DFT results

In the lab, KO3Cl (P21/m) shows a volume of 17.05 Å³/atom (diffraction).
Task: estimate the PBEsol result for monoclinic KO3Cl (space group P2_1/m).
Answer: V/N 17.2 Å³ per atom

Q: What does PBEsol give for Ta2NbC3 (space group P-3m1)?
A: The C33 is 571.7 GPa, the C44 is 269.2 GPa, the Poisson's ratio from the Hill-averaged bulk and shear moduli is 0.229, the longitudinal sound speed in the polycrystalline material is 7.155 km s⁻¹, the aggregate shear-wave velocity V_S is 4.242 km s⁻¹ and the elastic-constant Debye temperature T_D is 629.6 K.

Task: estimate the PBE+D3(BJ) result for a Se substitutional on S (site 1 of 2) in TaS2 (space group R-3m) (1 in every 16 substituted).
Answer: lattice parameter a 3.336 Å, lattice constant c 35.48 Å, mean distance between the dopant and its 3 nearest neighbours 2.595 Å and per-atom volume change ΔV/V_0 0.852 %

Q: What does PBE give for neutral interstitial Li in wurtzite SiC (calculated in a cell of 36 atoms)?
A: The maximum atomic displacement in the host lattice is 0.102 Å.

Task: estimate the LDA result for CsHClF(010) (space group Ima2) (3.4 Å slab).
Answer: E_vac − E_VBM 6.51 eV

Q: What does PET-OMat-S+D3(BJ) (machine-learned potential) give for CdAlInTe4 (space group I-4)?
A: The formation energy from the elements is -0.36 eV atom⁻¹.

Task: estimate the PBE result for ordered Na0.5Li0.5Ta0.5Nb0.5O3 (space group C2).
Answer: density 4.976 g/cm^3, average nearest-neighbor distance 2.006 Å, lattice parameter a 5.175 Å, unit-cell parameter b 9.747 Å, lattice constant c 5.358 Å and angle between the a and c axes of the conventional cell 99.13 °

Task: estimate the PBE result for PdSe2(001) (space group Pa-3) (12.5 Å slab).
Answer: surface energy 0.21 J/m²